DFT results

Crystal	Symmetry	lab value	Functional	Remark	Calculated bandgap energy [eV]
BeS$_5$Zn$_4$	I$\bar{4}$m2	-	B1WC	-	3.59
Se$_2$Sn	P$\bar{4}$m2	Se2Sn (P-3m1): band gap = 1.02 eV	HSE06+D3(BJ)	-	1.37
Ga$_2$MnS$_4$	P$\bar{3}$m1	Ga2MnS4 (I-4): band gap = 3.47 eV (single crystal, in the basal plane, spectroscopic ellipsometry)	r2SCAN+rVV10	not the ground state	0.38
Cu$_3$O$_2$Rb	P$\bar{3}$m1	-	PBE0-1/3	-	4.18